Calculated properties

compound  space group  system  method  remark  result  experiment
β-GaSe  -  -  SCAN  -  computed Eg^dir 1.254 eV  smallest direct gap 1.97 eV (powder, diffuse reflectance)
MoSe2  -  freestanding sheet  PBEsol  -  electron affinity 3.78 eV  -
tetragonal ZrWTe8  No. 89  -  PBE  doubtful: it includes the strain energy of another functional's geometry  formation energy from the elements -0.27 eV/atom  -
spinel Y2CdS4  No. 227  +3% biaxial strain parallel to (001), zero out-of-plane strain  LDA  -  directional harmonic mean hole mass ⟨1/mh*⟩⁻¹ 0.509 m_e; strain-induced change in total energy 20.03 meV atom⁻¹; average in-plane normal stress (+ tensile, − compressive) 4.223 GPa  -
orthorhombic HfZrO4  No. 65  +1% axial strain in the [001] direction  HSE06@PBE  -  computed Eg^dir 5.557 eV  -
trigonal GaAlN2  No. 156  ordering with P3m1 symmetry, 17% of pairs unlike  PET-OMAD-S+D3(BJ) (machine-learned potential)  -  formation energy from the elements -1.11 eV/atom  -
trigonal CrFeSeTe  No. 156  -  LDA  -  net magnetization 1.00 Bohr magnetons per atom  -
monoclinic Ti2TaNbN4  No. 10  under an applied pressure of 12 GPa  vdW-DF-cx  -  density of electronic states g(E) within roughly 0.2 eV on either side of the Fermi level 0.400 states/eV per atom  -
GaN  -  +1% axial strain in the [1-100] direction  PBE  -  computed Eg^dir 1.869 eV  unstrained GaN (P63mc): band gap 3.39 eV (300 K)
B2 RuAl  No. 221  +1.2% axial strain in the [001] direction  SevenNet-l3i5 (machine-learned potential)  -  strain-induced change in total energy 1.394 meV atom⁻¹; longitudinal stress in uniaxial tension (+) or compression (−) 2.711 GPa  -
benitoite-type BaZrSi3O9  -  under biaxial strain of -3% in the (0001) plane  PBE  -  average volume per atom 14.2 Å³/atom  -
rhombohedral MgZnO2  No. 160  under an applied pressure of 6 GPa  rigid-ion Morse (force field)  -  average volume per atom 11.4 Å³/atom  -